[hybrid DFT (HSE06)] PbSnSTe (space group R3m), (11-20) surface, 4.3 Å film: calculated lowest direct band-gap energy E_dir = 1.881 eV
[hybrid DFT (HSE06)] wurtzite InN, (10-10) surface plane, 6.2 Å thick film: calculated lowest direct band-gap energy E_dir = 1.316 eV [observed: bulk InN (P63mc): band gap 0.7 eV (photoluminescence)]